{"compound": "Nb", "space_group": "Fm-3m", "method": "revPBE", "N(E_F) [states/eV per atom]": 1.515, "mean Fermi velocity ⟨v_F⟩ [10⁵ m/s]": 4.917}
{"compound": "wurtzite MgO", "lab value": "MgO (magnesia, Fm-3m): band gap = 7.8 eV", "method": "SCAN", "calculated smallest direct gap [eV]": 4.142}
{"compound": "CaMg2Bi2", "space_group": "P-3m1", "system": "+3% uniaxial strain along [0001]", "lab value": "unstrained CaMg2Bi2 (P-3m1): volume = 29.57 Å³/atom (173 K, diffraction)", "method": "DFT-LDA", "volume [Å^3/atom]": 29.0}
{"compound": "Mn2RbCsF8", "space_group": "P4/nmm", "method": "PBE+U", "total magnetic moment per atom [μB/atom]": 0.67}
{"compound": "Hf2ZrNbO8", "space_group": "Pmm2", "system": "+2.4% biaxial strain in the (010) plane", "method": "DFT-LDA", "remark": "doubtful", "density of states N(E) averaged over approximately E_F ± 0.4 eV [states/eV per atom]": 0.256}
{"compound": "ordered GaSe0.5S0.5", "system": "free-standing 2D crystal, isotropic in-plane strain of +0.5%", "method": "DFT-LDA", "remark": "doubtful", "ionisation energy [eV]": 6.31}
{"compound": "ordered WSe1.75Te0.25", "space_group": "P3m1", "system": "(0001) biaxial strain, ε = -4.5%", "method": "DFT-LDA", "calculated smallest direct gap [eV]": 0.893}
{"compound": "Ga2InN3", "space_group": "Cm", "system": "44% unlike-species pairs, Cm ordering", "method": "DFT (PBEsol)", "crystal density [g cm⁻³]": 6.455, "mean nearest-neighbour (NN) spacing [angstrom]": 1.974, "cell length a [angstrom]": 17.15, "lattice parameter b [angstrom]": 3.290, "cell length c [angstrom]": 5.732, "β (conventional cell) [°]": 109.5}
{"compound": "Au3In3N2Sb2", "space_group": "P4mm", "method": "PBE+D3(BJ)", "density of states N(E) averaged over approximately E_F ± 0.2 eV [states/eV per atom]": 0.411}
{"compound": "MnLiPO4", "space_group": "I-4", "lab value": "MnLiPO4 (Pnma): volume = 10.81 Å³/atom (diffraction)", "method": "PET-OMat-S (machine-learned potential)", "volume [Å^3/atom]": 13.0}
{"compound": "TiP", "space_group": "Fm-3m", "method": "DFT (PBE)", "bulk modulus [GPa]": 137}
{"compound": "TaCrAlC", "space_group": "P-3m1", "method": "DFT (PBEsol)", "volume [Å^3/atom]": 12.6}
{"compound": "TiBi2MgO6", "space_group": "R-3", "system": "(0001) biaxial strain, ε = +1.5%", "method": "HSE06 hybrid DFT", "calculated smallest direct gap [eV]": 3.723}
{"compound": "NbFeS4", "space_group": "Pm", "method": "rev-vdW-DF2", "mean distance between the sulfur site and the 3 closest atoms [angstrom]": 2.368}
{"compound": "NiFeLi2O4", "space_group": "I-4m2", "method": "DFT (PBEsol)", "enthalpy of formation [eV per atom]": -1.50}
{"compound": "AgCoAl", "space_group": "R3m", "method": "DFT (PBEsol)", "density of states N(E) averaged over approximately E_F ± 0.2 eV [states/eV per atom]": 0.736, "mean Fermi velocity ⟨v_F⟩ [10⁵ m/s]": 3.174, "degree of spin polarisation around E_F [%]": -40.11, "maximum atom-resolved spin moment [Bohr magnetons]": 0.984}
{"compound": "cubic perovskite NbSrO3", "system": "-0.5% [110] uniaxial strain", "method": "DFT (PBE)", "crystal density [g cm⁻³]": 5.671, "mean nearest-neighbour (NN) spacing [angstrom]": 2.195, "shortest O–neighbor distance in the first coordination shell [angstrom]": 2.029, "longest O–X distance (X = first-shell neighbor) [angstrom]": 2.033, "average Poisson strain [%]": 0.167}
{"compound": "PNbS5", "space_group": "Pm", "method": "PET-MAD-S 1.6 (machine-learned potential)", "remark": "doubtful: it relaxed to a cell whose proportions differ from the given one's by over 8%", "softest optical mode frequency at q = 0 (negative if unstable) [1/cm]": 40.85}
{"compound": "CrCuTe2", "space_group": "P-4m2", "system": "-1% [100] uniaxial strain", "method": "DFT (PBEsol)", "volume [Å^3/atom]": 26.0}
{"compound": "InSbSeTe2", "space_group": "R3m", "system": "(0001) biaxial strain, ε = -1.5%", "method": "PBE+D3(BJ)", "out-of-plane strain ε_⊥ for the (0001) orientation [%]": 1.718}
{"compound": "ordered Ta0.5Nb0.5N", "space_group": "Imm2", "method": "mBJ", "hole conductivity effective mass (directional harmonic mean) [m_0]": 0.209}
{"compound": "Sc2S2Se", "space_group": "I-4m2", "system": "at 1.5 GPa", "method": "MACE-MPA-0 (machine-learned potential)", "volume [Å^3/atom]": 23.8}
{"compound": "Nb2ZrSi3O12", "space_group": "P1", "method": "DFT (PBE)", "remark": "doubtful: it includes the strain energy of another functional's geometry", "enthalpy of formation [eV per atom]": -2.70}
{"compound": "Al2In2BAs5", "space_group": "Cm", "system": "-3% (001) biaxial strain, out-of-plane dimension fixed", "method": "HSE06@PBE", "calculated E_gap [eV]": 1.11}
{"compound": "HgZn3Te4", "space_group": "P3m1", "method": "DFT (PBEsol)", "volume [Å^3/atom]": 29.6}
{"compound": "gamma-Si3N4", "system": "(110) biaxial strain, ε = -1.6%", "method": "PET-OMAD-S (machine-learned potential)", "E_strain [meV atom⁻¹]": 10.34, "mean in-plane stress (negative in compression) [GPa]": -12.66}
{"compound": "Sn2Ag2Ni3Cu", "space_group": "Pmm2", "method": "SevenNet-l3i5 (machine-learned potential)", "remark": "without LO-TO splitting", "highest Γ-point phonon frequency [1/cm]": 216}
{"compound": "Sm3GeNiS7", "space_group": "P63", "method": "DFT (PBE)", "enthalpy of formation [eV per atom]": -1.70}
{"compound": "ZrGeO4", "space_group": "P4/nbm", "method": "DFT (PBE)", "remark": "doubtful", "hole conductivity effective mass (directional harmonic mean) [m_0]": 2.051}
{"compound": "ordered MoSe0.25Te1.75", "space_group": "Pm", "method": "WC", "remark": "doubtful: it includes the strain energy of another functional's geometry", "enthalpy of formation [eV per atom]": -0.34}
{"compound": "InLi2Tm", "space_group": "Fm-3m", "method": "PBE+U", "remark": "doubtful: the cell isn't fully relaxed", "total magnetic moment per atom [μB/atom]": 0.38}
{"compound": "GeSi11", "space_group": "Pmm2", "method": "GW (G₀W₀@PBE)", "calculated E_gap [eV]": 1.01}